Simulation summary

| Crystal | Space group | Case | lab value | Functional | Remark | Result |
|---|---|---|---|---|---|---|
| Ge$_3$Si$_{11}$ | Cm | neutral vacant germanium site (site 1 of 3), 56-atom supercell | - | DFT (r2SCAN) | - | mean outward shift of the defect site's first shell of neighbours -0.293 Å; largest shift of a host atom 0.446 Å |
| MoRu$_2$Co | P4/mmm | neutral vacant cobalt site, 32-atom supercell | - | DFT-PBE | - | density of states within about 0.4 eV of the Fermi level 0.958 states/eV per atom |
| BiSbI$_6$ | R3 | 2D slab, 2 ML | - | hybrid DFT (HSE06) | - | ionization energy 6.64 eV |
| rutile SnO$_2$ | P4$_2$/mnm | (1 0 0) face, 7.2 Å thick layer | bulk SnO2 (rutile, P42/mnm): band gap 3.7 eV | HSE06@PBE | - | calculated smallest direct gap 3.273 eV |
| InSbSTe$_2$ | R3m | substitutional bismuth impurity at the tellurium site (6-fold site), site fraction 1/14 | - | DFT (LDA) | doubtful: it includes the strain energy of another functional's geometry | substitution energy 0.88 eV |
| scheelite-type CaWO$_4$ | - | (0 0 1) face, 11.5 Å thick layer | - | PET-MAD-S 1.6 (machine-learned potential) | - | surface energy 0.57 J/m² |
| ordered Cs$_{0.5}$K$_{0.5}$F | P4/mmm | (1 1 0) face, 8.6 Å thick layer | - | DFT (r2SCAN) | - | electron affinity 0.36 eV |
| ordered In$_{0.2}$Ga$_{0.4}$Al$_{0.4}$Sb | Cm | neutral indium-on-aluminum antisite (site 1 of 2), 30-atom supercell | - | HSE03 | - | calculated widest gap near the Fermi level 0.422 eV; calculated gap between filled and empty levels 0.422 eV |
| FeNiAs$_4$ | R-3m | (11-20) face, 8.2 Å thick layer | - | DFT (LDA) | doubtful | work function 4.84 eV |
| Ba$_2$ZrSnO$_6$ | Fm-3m | neutral vacant oxygen site, 40-atom supercell | undoped BaZr0.5Sn0.5O3 (alloy, Pm-3m): band gap 4.2 eV (UV-vis diffuse reflectance at room temperature) | DFT-PBE | - | calculated widest gap near the Fermi level 2.391 eV; calculated gap between filled and empty levels 2.391 eV |
| CdMnCl$_4$ | C2/m | 2D slab, 1L nanosheet | - | LDA+U | - | magnetic moment 0.83 μB per atom |
| InGaO3 | - | (100) film, about 13 Å thick (on the ordered crystal's own axes), with Sc for the outermost In | - | DFT-PBE | - | calculated band gap 2.49 eV |
| Hf2SSe3 | Pm | sheet, 1 layer | - | r2SCAN+D3(BJ) | - | electron effective mass 0.38 electron masses |
| Pt$_{10}$TlInAsP | Pmm2 | - | - | PET-OMat-S (machine-learned potential) | - | formation energy -0.29 eV per atom |
| CuPt-ordered Al$_{0.5}$Ga$_{0.5}$As | - | (11-20) face, 10.0 Å thick layer | - | RPBE+D3 | - | electron affinity 4.12 eV |
| CsCl-type MgRh | - | neutral vacant rhodium site, 32-atom supercell | - | DFT-PBE | - | mean outward shift of the defect site's first shell of neighbours -0.018 Å; largest shift of a host atom 0.031 Å |
| GaTe | R3m | 2D slab, 2 ML | - | SCAN | - | hole mass (harmonic mean over directions) 1.095 m_e |
| Na$_2$PS$_3$ | C2/m | neutral phosphorus self-interstitial, 36 atoms per supercell, pure elements as reference | - | DFT-PBEsol | - | formation energy 3.47 eV |
| CsInI2 | P-3m1 | (10-10) surface, 4.5 Å film | - | HSE06@PBE | - | electron affinity 2.54 eV |
| Ni4TiSiO8 | F-43m | Bi substituting for Ni, 1 in 8 | - | DFT-PBEsol | - | net spin moment of the cell 13 μB; largest spin moment on one atom 1.505 μB |
| In2Ga4Se3S3 | Cm | - | - | r2SCAN+rVV10 | - | calculated widest gap near the Fermi level 1.375 eV; calculated gap between filled and empty levels 1.375 eV |
| MnFePdNi | P4mm | - | - | SevenNet-0 (machine-learned potential) | - | volume 13.0 Å³ per atom |
| ZrWC | P3m1 | (11-20) face, 6.2 Å thick layer | - | DFT-PBE | doubtful: it includes the strain energy of another functional's geometry | surface energy 2.63 J/m² |
| LiCoAs | P4/nmm | neutral arsenic-on-lithium antisite, 24 atoms per supercell, pure elements as reference | - | PET-OMat-S (machine-learned potential) | - | formation energy 1.63 eV |